First-principles data

When NaCu₃F₈ (P-1, triclinic) is calculated with r2SCAN, the formation energy per atom is -2.02 eV atom⁻¹.
When Ca₃FeAlHf₂SiO₁₂ (I-42d, tetragonal) is calculated with r2SCAN+U, the formation energy per atom is -3.37 eV atom⁻¹.
When Cs₂Co(CO₃)₂ (C2/m, monoclinic) is calculated with r2SCAN+U+rVV10, the formation energy per atom is -1.69 eV atom⁻¹.
We ran r2SCAN on HfZr₄O (C2/c, monoclinic) and found that its formation energy per atom is -1.00 eV atom⁻¹.
When NiVTe (P-3m1) is calculated with r2SCAN+rVV10, the formation energy per atom is -0.27 eV atom⁻¹.
We ran r2SCAN on Zr2OsPtBi2 (I-42d) and found that its formation energy per atom is -0.62 eV atom⁻¹.
We ran r2SCAN on BaPtN (P4₂/mmc, tetragonal) and found that its formation energy per atom is -0.77 eV atom⁻¹.
When Ti₂RhPd₂ (Cmcm, orthorhombic) is calculated with r2SCAN, the formation energy per atom is -0.70 eV atom⁻¹.
When dicopper antimonide (C2/m, monoclinic) is calculated with r2SCAN+rVV10, the formation energy per atom is 0.09 eV atom⁻¹. In the lab, Cu2Sb (P4/nmm) shows a formation enthalpy of -12 kJ/mol (thermochemical compilation).
We ran r2SCAN+rVV10 on Cs₂LiNpBr₆ (Fm-3m, cubic) and found that its formation energy per atom is -1.98 eV atom⁻¹.
When Sr₂Sn₂AsP (P4mm, tetragonal) is calculated with r2SCAN+rVV10, the formation energy per atom is -0.90 eV atom⁻¹.
When Au₅Zn₃ (Cmmm, orthorhombic) is calculated with r2SCAN, the formation energy per atom is -0.18 eV atom⁻¹.